We ran r2SCAN on GaHf2SbPo2 [No. 115] and found that its magnetization M is 0.00 μB per atom. We ran r2SCAN on C15 V2Ta [No. 227] and found that its volume is 14.9 Å³/atom. Measurements on it find a volume of 15.29 Å³/atom (diffraction). We ran r2SCAN on BiMg2K2Sb2 [No. 129] and found that its density is 4.09 g/cm3, its E_hull (compound itself excluded from the hull) is 75 meV atom⁻¹, its cohesive energy per atom is 2.35 eV/atom and its density of states at the Fermi level is 0.42 per eV per atom. When VSbO4 [No. 9] is calculated with r2SCAN, the ε∞ is 6.63, the frequency of the lowest-lying optical mode is 76 1/cm, the frequency of the highest optical mode at the Γ point (LO–TO splitting included) is 937 1/cm, the largest principal component of the Born dynamical charge on vanadium is 6.93 e and the maximum principal refractive index n_max is 2.81. When NaBa2Pt [R-3m] is calculated with r2SCAN, the magnetization M is 0.00 μB per atom. When I-WCu2Se4 is calculated with r²SCAN+rVV10, the density is 6.33 g/cm3 and the cohesive energy per atom is 4.29 eV/atom. We ran HSE06 on ordered Cs0.5Rb0.5OCN [No. 28] and found that its computed smallest valence-to-conduction band separation at the same k-point is 6.10 eV and its computed energy gap including spin-orbit interaction is 6.10 eV. We ran r²SCAN with independent particles and HSE06's gap on Hg2Sb4O5Br4 [No. 14] and found that its ion-clamped dielectric constant within the independent-particle approximation (IPA) is 4.56, its Abbe no. is 13.6, its variation of the optical absorption onset with polarisation is 0.24 eV, its theoretical maximum solar cell efficiency for a film 500 nm thick is 1.4 % and its absorption coefficient at 589 nm is 0.00 per μm. When AuCsO [No. 63] is calculated with DD-r²SCANH with spin-orbit coupling, the lowest direct band-to-band transition energy minus band gap in DD-r2SCANH is 0.06 eV. When RbSbTe2 [No. 166] is calculated with r²SCAN+rVV10, the magnetization M is 0.00 μB per atom. We ran r²SCAN+rVV10 on ZnGeSbP [No. 33] and found that its volume is 23.6 Å³/atom. When Al2Pt2Y [No. 139] (wavelength: 633, thickness: 10) is calculated with PBEsol, for the best-conducting or the mean polarisation (remark: above a zero of ε1 at 2.85 eV that is too damped to count), the lowest plasmon resonance energy (max-conductivity or avg. polarization) is 15.62 eV. We ran PBEsol on GaMg2ScY2 [No. 123] and found that its magnetization M is 0.00 μB per atom. We ran r2SCAN on TiRb2P2 [No. 72] and found that its density is 2.92 g/cm3, its E_hull (compound itself excluded from the hull) is -49 meV atom⁻¹ and its cohesive energy per atom is 3.41 eV/atom. When Tl2Y2N [No. 164] is calculated with r²SCAN+rVV10, the magnetization M is 0.00 μB per atom. When vacancy-ordered double perovskite HfCs2Br6 is calculated with r²SCAN+rVV10, the density is 4.92 g/cm3, the E_hull (compound itself excluded from the hull) is -103 meV atom⁻¹ and the cohesive energy per atom is 3.83 eV/atom.